Simulation summary

At the GGA-PBEsol level, Ga4SbPAs2 (Pc) (2 + 2 superlattice) shows a calculated electronic band gap of 0.23 eV.
At the PBE+D3(BJ) level, a sheet of VSSe (two layers, turned 180°, Se over V) shows an electronic DOS in a window of about ±0.2 eV centered on the Fermi energy of 0.602 states/eV per atom, a spin polarization near E_F of -0.33 % and a maximum site-projected spin moment of 0.570 μB.
At the PET-MAD-S 1.6 (machine-learned potential) level, TiNbSi2 (Immm) shows a cell volume per atom of 15.1 Å³ per atom.
According to GGA-PBE, chalcopyrite As2GeZn has a cell volume per atom of 23.5 Å³ per atom. As measured, As2GeZn (I-42d) has a volume of 22.40 Å³/atom (diffraction).
According to MS2, CuO2Zn (P3m1) (remark: doubtful: it includes the strain energy of another functional's geometry) has an E_f of -0.78 eV per atom.
According to GGA-PBEsol, Ge4Ni2PtRu (Pm) has an electronic DOS in a window of about ±0.4 eV centered on the Fermi energy of 0.351 states/eV per atom.
According to HSE03, a two-dimensional structure of SeTeW (bilayer, 0° twist, Se at the hollow site) has a calculated smallest direct gap of 0.948 eV.
According to GGA-PBEsol, AlGaN4Y2 (P3m1) (periodic 2/2 multilayer) has an E_f of -1.09 eV per atom.
According to RPBE, GeSiZr (Fdd2) (remark: doubtful: it includes the strain energy of another functional's geometry) has an E_f of -0.49 eV per atom.
According to GW (G0W0 from PBE), WMoS4 (P-6m2) has a calculated electronic band gap of 1.43 eV. In experiments on WMoS4 (alloy, P63/mmc), the band gap is 1.4 eV (photoluminescence at ambient conditions).
According to PBE+D3(BJ), S3SeW2 (P3m1) has a cell volume per atom of 18.0 Å³ per atom.
At the GGA-PBEsol level, CGeSi6Sn4 (Pm) (periodic 1/1 multilayer) shows a density ρ of 4.586 g/cm3, an average nearest-neighbor distance ⟨d_NN⟩ of 2.304 angstrom, a cell length a of 5.643 angstrom, a cell length b of 3.811 angstrom, a c-axis length of 12.26 angstrom and a cell angle beta (conventional cell) of 90.09 deg.
At the RPBE+U level, A-type Gd2O3 shows a net spin moment of 2.80 μB/atom.
At the LDA level, a two-dimensional structure of GaSbSe2Te (2L, θ = 180°, Se atop Se) (remark: doubtful) shows a work function φ of 4.51 eV.
According to PBE+D3, a two-dimensional structure of BiSbTe3 (bilayer, parallel stacking, Te over Te) has a calculated electronic band gap of 0.58 eV.
At the GGA-PBEsol level, GeNiPdSi (Pm) shows an E_f of -0.47 eV per atom.